Task: estimate the PET-OMAD-S (machine-learned potential) result for monoclinic Be2NiCdAl2 in #6 (12 GPa).
Answer: volume per atom 12.5 A^3/atom

Q: What does DFT (LDA) give for tetragonal Pb2HfTiO6 in #107?
A: The volume per atom is 12.7 A^3/atom.

Q: What does DFT-PBEsol give for orthorhombic LaSn2 in #65?
A: The volume per atom is 27.8 A^3/atom.

Q: What does PET-OMat-S (machine-learned potential) give for In3AlN3Sb in Pmm2?
A: The volume per atom is 18.5 A^3/atom.

Task: estimate the DFT-PBEsol result for half-Heusler LuNiBi (biaxially strained by -1% in the (001) plane).
Answer: volume per atom 20.6 A^3/atom

Task: estimate the DFT-PBEsol result for tetragonal GaAl2N3 in #119.
Answer: volume per atom 10.8 A^3/atom

Q: What does rVV10 give for PdSe2 in Pa-3 (+3% biaxial strain in the (001) plane)?
A: The volume per atom is 21.7 A^3/atom.
In the lab, unstrained PdSe2 (Pbca) shows a volume of 21.20 Å³/atom (diffraction).

Q: What does WC give for rhombohedral Cs2ZrBr3I3 in #160?
A: The volume per atom is 38.9 A^3/atom.

Q: What does PET-MAD-S 1.6 (machine-learned potential) give for Nb (niobium)?
A: The volume per atom is 18.2 A^3/atom.
When it is measured, the volume is 18.07 Å³/atom (diffraction).

Task: estimate the MACE-MPA-0 (machine-learned potential) result for EuPdAgAs2 in P4/nmm.
Answer: volume per atom 21.1 A^3/atom

Task: estimate the DFT-PBEsol result for TiMo3 in Cmmm.
Answer: volume per atom 15.4 A^3/atom

Q: What does PBE+U give for monoclinic Ti4V2Ag3O13 in #12?
A: The volume per atom is 12.0 A^3/atom.

Task: estimate the DFT-PBEsol result for valentinite (antimony trioxide) (biaxially strained by +1.5% in the (001) plane).
Answer: volume per atom 16.6 A^3/atom
When unstrained Sb2O3 (Pccn) is measured, the volume is 16.50 Å³/atom (diffraction).

Task: estimate the PBE+D3(BJ) result for MoW3S8 in Imm2 (-1.6% biaxial strain in the (001) plane).
Answer: volume per atom 16.9 A^3/atom

Task: estimate the GFN1-xTB (tight binding) result for trigonal ordered In0.5Ga0.5N in #156.
Answer: volume per atom 15.0 A^3/atom

Q: What does PET-MAD-S 1.6 (machine-learned potential) give for monoclinic Li4Au3Cu3Ge2 in #8?
A: The volume per atom is 16.1 A^3/atom.

Q: What does DFT (r2SCAN) give for 2H-silicon carbide (initial structure: wurtzite)?
A: The volume per atom is 10.3 A^3/atom.
In experiments on it, the volume is 10.34 Å³/atom (diffraction).

Task: estimate the DFT-PBEsol result for monoclinic BaLa2ZrO6 in #14.
Answer: volume per atom 16.8 A^3/atom

Task: estimate the DFT-PBEsol result for hexagonal NiCu in #187.
Answer: volume per atom 10.8 A^3/atom

Task: estimate the CHGNet 0.3.0 (machine-learned potential) result for orthorhombic SrMgF4 (strontium magnesium fluoride) in #36 (biaxially strained by -2% in the (001) plane).
Answer: volume per atom 13.7 A^3/atom
As measured, unstrained SrMgF4 (P21) has a volume of 13.31 Å³/atom (298 K, diffraction).

Q: What does PET-MAD-S 1.6 (machine-learned potential) give for monoclinic WMoGeSi3 in #8 (biaxially strained by +3% in the (001) plane)?
A: The volume per atom is 14.4 A^3/atom.

Q: What does DFT (r2SCAN) give for cubic LaGa3 in #221?
A: The volume per atom is 22.0 A^3/atom.

Task: estimate the MEAM (force field) result for Pd in Fm-3m (at 1.5 GPa).
Answer: volume per atom 14.6 A^3/atom
Experimentally, Pd (Fm-3m) at ambient pressure has a volume of 14.75 Å³/atom (diffraction).

Task: estimate the DFT (r2SCAN) result for rhombohedral Cs2LiInCl6 in #166.
Answer: volume per atom 28.2 A^3/atom
In experiments on it, the volume is 28.02 Å³/atom (diffraction).